crystal & space group & system & functional & remark & result & expt. \\
\hline
tetragonal CrFeMnCoN$_4$ & P4/nmm & - & the learned potential PET-OMATPES, at its own relaxed structure and not DFT's & - & volume in a learned potential, at its own relaxed structure 11.69 Å³ per atom; formation energy in a learned potential, at its own relaxed structures -0.352 eV per atom; energy above rivals in a learned potential, at its own relaxed structures 68 meV per atom & - \\
Cu3Si4O10(OH)2 & P-1 & - & r2SCAN+U+rVV10 & - & density 3.69 g/cm³; energy above competing phases 16 meV/atom & - \\
Cu3FeGa4O9 & P-6m2 & - & r2SCAN+U & - & gain of the lowest order found, collinear or not, over the try's own 24.7 meV per magnetic atom; gain of a non-collinear order with the crystal held 30.7 meV per magnetic atom; angle between the nearest spins that lie on no one line 120 °; gain of a non-collinear order over the lowest collinear one 24.7 meV per magnetic atom; gain of a non-coplanar order over the lowest flat or collinear one 0.0 meV per magnetic atom; lead of the lowest order, collinear or not, over parallel spins 432 meV per magnetic atom & - \\
monoclinic VZr$_2$SrN$_5$ & P2$_1$ & - & r²SCAN & - & calculated least direct gap 1.15 eV & - \\
GeO & Pnma & - & r2SCAN+rVV10 & - & density 4.78 g/cm³; energy above competing phases 214 meV/atom; cohesive energy 4.67 eV/atom & - \\
cubic Ru$_3$TaB & Pm$\bar{3}$m & (111) slab & r²SCAN & - & surface energy 2.72 J/m² & - \\
orthorhombic Ca$_4$O$_3$ & Pmm2 & - & r²SCAN & the magnetic order is undecided & magnetic moment 0.05 μB per atom & - \\
trigonal IrTi$_3$Sc$_2$O$_{12}$ & P321 & - & r2SCAN+U & - & volume 11.0 Å³ per atom & - \\
MoMnRu6 & P-6m2 & - & r²SCAN & - & bulk modulus 278 GPa & - \\
BiPtO4 & C2 & - & r2SCAN+rVV10 & - & density 10.03 g/cm³; energy above competing phases 76 meV/atom; cohesive energy 4.27 eV/atom; states at Fermi level 0.22 per eV per atom & - \\
B-type samaria & - & - & r²SCAN & - & formation energy -3.72 eV per atom & formation enthalpy = -1823 kJ/mol (monoclinic, 298 K) \\
trigonal Ga$_2$Cu$_3$Sb$_3$ & P3 & - & r2SCAN+rVV10 & - & density 6.62 g/cm³; energy above competing phases 23 meV/atom; cohesive energy 3.44 eV/atom; states at Fermi level 0.18 per eV per atom & - \\
BaCo2RuO5 & Cm & - & r2SCAN+U & the magnetic order is undecided & size of the spin polarisation at Fermi level 1 % & - \\
monoclinic AuFeZnSe$_3$ & P2$_1$ & - & r2SCAN+rVV10 & - & density 6.80 g/cm³; energy above competing phases 53 meV/atom; cohesive energy 3.48 eV/atom; states at Fermi level 0.18 per eV per atom & - \\
trigonal Ga$_2$Ge$_7$ & P$\bar{3}$m1 & - & r²SCAN & - & volume 22.1 Å³ per atom & - \\
WNi3Cu2 & Pmmn & - & r²SCAN & - & density 11.68 g/cm³; energy above competing phases 16 meV/atom; cohesive energy 4.98 eV/atom; states at Fermi level 0.59 per eV per atom & - \\
trigonal magnesium antimonide & P$\bar{3}$m1 & - & r2SCANh & - & volume 26.1 Å³ per atom & volume = 26.18 Å³/atom (diffraction) \\
TiMnH & P4/nmm & (001) surface & r²SCAN & - & surface energy 1.84 J/m² & - \\
rhombohedral Pd$_{15}$P$_2$ & R$\bar{3}$ & - & r²SCAN & - & magnetic moment 0.00 μB per atom & - \\
orthorhombic IrOs$_8$Mo & Amm2 & (001) slab & r²SCAN & - & surface energy 3.53 J/m² & - \\
cubic Fe$_3$Nb$_3$C & Fd$\bar{3}$m & - & r²SCAN & - & magnetic moment 0.88 μB per atom & - \\
Ti6Mn6Fe3Ga2Si & P-3m1 & - & r²SCAN & - & calculated band gap 0.00 eV & - \\
rhombohedral WMn$_2$ZnO$_6$ & R3 & - & r2SCAN+U+rVV10 & - & shear modulus 58 GPa; Young's modulus 154 GPa & - \\
trigonal Nb$_2$MnS$_4$ & P$\bar{3}$m1 & - & r2SCAN+rVV10 & - & bulk modulus 68 GPa & - \\